DFT results

A (110) slab of AuRhMg2 [P4/mmm, #123] (13.7 Å thick layer) was studied in HISS+SOC, where its E_vac − EF equals 4.38 eV.

The (100) surface of BaPt4Si4 [I4/m] (4.2 Å film) was studied in hybrid DFT (HSE06) (remark: doubtful), where its E_vac − EF equals 4.56 eV.

A neutral V_W center in Ir6FeW [P4/mmm, #123] (32 atoms/cell) was studied in DFT (PBEsol), where its D(E) averaged from about 0.4 eV below to about 0.4 eV above EF equals 0.885 states/eV per atom, its net μ_spin per cell equals 0.000 μB and its max. atomic spin moment ms equals 2.748 μB.

Within DFT (r2SCAN), a (001) film of YAgS2 (about 12 Å thick (on the ordered crystal's own axes), with O for the outermost S) is found to have an IP of 3.55 eV.

A (001) slab of ZrMg [P4/nmm, #129] (9.5 Å thick layer) was studied in hybrid DFT (HSE06) (remark: doubtful: it includes the strain energy of another functional's geometry), where its surface energy γ equals 0.92 J/m².

Within HSE12s, Cu substituting for Si (site 5 of 8) in 24R-SiC [R3m] (3.12% Cu) (remark: doubtful: the run may have ended in a false, metastable or unconverged electronic or spin state) is found to have a theoretical largest spacing between adjacent energy levels near the Fermi level of 1.249 eV, a theoretical E_LUMO − E_HOMO of 0.000 eV, a net μ_spin per cell of 0.500 μB and a max. atomic spin moment ms of 0.141 μB. When undoped SiC (24-layer polytype, R3m) is measured, the band gap is 2.73 eV (optical).

Within hybrid DFT (HSE06), a (110) surface slab of AlCo2Ir (film thickness ~7 Å) is found to have a total magnetic moment per atom of 1.06 μB per atom.

A (110) slab of ordered Zr0.5Ti0.5Pd [P4/mmm, #123] (10.8 Å thick layer) was studied in DFT (LDA), where its D(E) averaged from about 0.2 eV below to about 0.2 eV above EF equals 1.128 states/eV per atom.

A neutral vanadium self-interstitial in VCsSe3 [C2221, #20] (40 atoms/cell) was studied in DFT (PBEsol) (remark: doubtful: the moment doesn't fit the electron count, so bands are partly filled on this k-mesh), where its net μ_spin per cell equals 0.614 μB and its max. atomic spin moment ms equals 0.639 μB.

The (11-20) surface of Zr4SnC2Se [P-6m2] (5.1 Å film) was studied in HSE03, where its theoretical electronic band gap equals 0.00 eV.

Within DFT (PBEsol), a neutral Rh-on-Cu antisite in Rh2CuSi [P4/mmm] (32-atom cell, from the pure elements) is found to have a defect formation energy of 1.22 eV.

A neutral Ca-on-Co antisite in CaCoAsO4F [C2/c] (32-atom cell) was studied in TPSSh, where its theoretical largest spacing between adjacent energy levels near the Fermi level equals 3.195 eV, its theoretical E_LUMO − E_HOMO equals 3.195 eV, its net μ_spin per cell equals 9 μB and its max. atomic spin moment ms equals 2.706 μB.

Within DFT (r2SCAN), a (0001) slab of CuNi3Co3 [P63/m, #176] (10.0 Å thick layer) is found to have a D(E) averaged from about 0.2 eV below to about 0.2 eV above EF of 0.958 states/eV per atom, a spin polarisation near the Fermi level of -67.75 % and a max. atomic spin moment ms of 2.038 μB.

Within PET-OMat-S (machine-learned potential), Sn2Si4GeC [Pm, #6] is found to have a B0 of 74 GPa.

Within DFT (r2SCAN), NiMnP [P4/nmm, #129] is found to have a theoretical electronic band gap of 0.00 eV.

Within HISS, a (001) slab of AlGa2Sr [Pnma, #62] (11.4 Å thick layer) is found to have an E_vac − EF of 3.49 eV.

Pt2MgSi2 [C2/m, #12] was studied in DFT (LDA) (remark: doubtful: it includes the strain energy of another functional's geometry), where its formation enthalpy equals -0.73 eV per atom.

Pb substituting for Ag in AgHg2GaS4 [I-42m] (1 in 4) was studied in PET-OMat-S (machine-learned potential), where its substitution energy E_sub equals 0.07 eV.

Within DFT (PBEsol), a (0001) slab of Sn4AuPt2 [R-3m, #166] (9.2 Å thick layer) is found to have a D(E) averaged from about 0.2 eV below to about 0.2 eV above EF of 0.614 states/eV per atom.

Within hybrid DFT (HSE06), a neutral H interstitial in InAl3P4 [Pm] (32-atom cell) is found to have a theoretical largest spacing between adjacent energy levels near the Fermi level of 1.379 eV and a theoretical E_LUMO − E_HOMO of 0.000 eV.

CdZn2O3 [Cmc21, #36] was studied in SevenNet-l3i5 (machine-learned potential), where its V/N equals 13.8 Å3/atom.

Within DFT (PBEsol), a Ta_Y center in YB2C2 [I4/mcm, #140] (site fraction 1/8) is found to have a D(E) averaged from about 0.4 eV below to about 0.4 eV above EF of 0.168 states/eV per atom.

PuB2C [R-3m, #166] was studied in DFT (r2SCAN), where its D(E) averaged from about 0.4 eV below to about 0.4 eV above EF equals 0.610 states/eV per atom, its spin polarisation near the Fermi level equals 64.73 % and its max. atomic spin moment ms equals 4.336 μB.

Ge substituting for P (6-fold site) in In2PSb [P-1] (1 in 9) was studied in hybrid DFT (HSE06), where its D(E) averaged from about 0.4 eV below to about 0.4 eV above EF equals 0.246 states/eV per atom.